Computed values

PBEsol run on orthorhombic Ag2CuSn in Pmmn finished: electronic density of states near the Fermi level (within about 0.4 eV) = 0.272 states/eV per atom
PBEsol run on orthorhombic MgSc3Zn in Cmcm finished: E_form = -0.12 eV atom⁻¹
MS-PBEl run on tetragonal BaTiPt(101) surface in P4/nmm, 11.6 Å film finished: computed energy gap = 0.00 eV
r2SCAN+rVV10 run on cubic Fe2AlGe in Pm-3m, neutral aluminum antisite on the iron site (AlFe), 32-atom cell finished: electronic density of states near the Fermi level (within about 0.4 eV) = 0.631 states/eV per atom
PET-OMat-S (machine-learned potential) run on monoclinic Y5W2S12 in C2/m finished: average volume per atom = 22.9 Å³/atom
r2SCAN run on monoclinic Na2TlAs in P2_1/m, neutral hydrogen interstitial (H_i), 32-atom cell finished: computed largest energy gap near the Fermi level = 0.524 eV, computed occupied-unoccupied gap = 0.000 eV
PBEsol run on HfCo6Si6 in P6/mmm, (10-11) surface, 11.0 Å film finished: electronic density of states near the Fermi level (within about 0.2 eV) = 0.622 states/eV per atom
r2SCAN+SOC run on hexagonal ZrNbW2N4(11-20) surface in P-6m2, 7.3 Å film finished: electron work function = 4.00 eV
PBEsol run on monoclinic LaY2Ni9 in C2/m, cobalt at the nickel position (CoNi) (site 3 of 3), 1 in 27 finished: electronic density of states near the Fermi level (within about 0.4 eV) = 0.968 states/eV per atom, spin polarisation in the vicinity of the Fermi level = -13.05 %, total spin magnetic moment of the cell = 3.485 μB, highest spin moment of any atom = 0.992 μB
PET-OMAD-S (machine-learned potential) run on orthorhombic Cu2Zn3(100) surface in Fdd2, 6.5 Å film (remark: doubtful: the cells may differ in a second way, such as a distortion that only some of them made, so their differences needn't come from the stated change) finished: E_surf = 1.06 J/m^2
PBEsol run on tetragonal SrMgIn3(100) surface in I-4m2, 9.3 Å film finished: electron work function = 3.67 eV
r2SCAN run on trigonal IrPt2(10-10) surface in P-3m1, 16.7 Å film finished: mean NN distance = 2.686 Å, height difference between the highest and lowest nuclei in the film = 15.79 Å, minimum atomic pair distance r_min = 2.617 Å
HSE06 run on trigonal K2Mg2Si2O7 in P-31m, neutral magnesium monovacancy (VMg), 39-atom cell finished: computed largest energy gap near the Fermi level = 5.967 eV, computed occupied-unoccupied gap = 0.000 eV, total spin magnetic moment of the cell = 2 μB, highest spin moment of any atom = 0.252 μB
PET-OMat-S (machine-learned potential) run on tetragonal Co2NiCuAl4 in P4/mmm, neutral cobalt monovacancy (VCo), 32-atom cell, from the pure elements finished: energy of formation = 1.00 eV
r2SCAN run on hexagonal Ta4Nb3 in P6/mmm finished: E_form = 0.14 eV atom⁻¹
r2SCAN+D3(BJ)-ATM run on orthorhombic LaYPt2 in Amm2, zirconium at the lanthanum position (ZrLa), 1 in 6 finished: energy of substitution = 0.43 eV
r2SCAN run on monoclinic Ag2CdSnSe4 in Pm, indium at the cadmium position (InCd), 1 in 4 finished: lattice parameter along the a axis = 7.024 Å, cell length b = 4.319 Å, lattice parameter c = 7.485 Å, average bond length at the dopant site (4 nearest neighbors) = 2.610 Å, ΔV/V (per-atom volumes) = 0.393 %
PET-OMat-S (machine-learned potential) run on orthorhombic Ru2NiAgAl6 in Amm2, neutral nickel antisite on the ruthenium site (NiRu) (next to 9 Al, 1 Ni and 4 Ru), 30-atom cell, from the pure elements finished: energy of formation = 1.00 eV
r2SCAN+rVV10 run on tetragonal MnCo3Ga4 in P4/mmm, iridium at the cobalt position (IrCo) (8-fold site), 1 in 12 (remark: doubtful) finished: highest spin moment of any atom = 3.313 μB
r2SCAN run on monoclinic Ni3AgSn2Sb(010) surface in Cm, 10.3 Å film finished: mean NN distance = 2.537 Å, height difference between the highest and lowest nuclei in the film = 8.581 Å, minimum atomic pair distance r_min = 2.495 Å
PBEsol run on BaCaZn in P4/nmm, (110) surface, 10.9 Å film finished: electron work function = 2.63 eV
PBEsol run on Nb2AlC MAX phase, antimony at the niobium position (SbNb), 1 in 16 finished: electronic density of states near the Fermi level (within about 0.4 eV) = 0.400 states/eV per atom
LDA run on monoclinic Cr2ZrS4(001) surface in C2/m, 16.2 Å film (remark: doubtful: it includes the strain energy of another functional's geometry) finished: E_surf = 0.59 J/m^2
r2SCAN run on L12 Fe3Pt finished: average volume per atom = 13.1 Å³/atom [lab value: volume = 14.49 Å³/atom (diffraction)]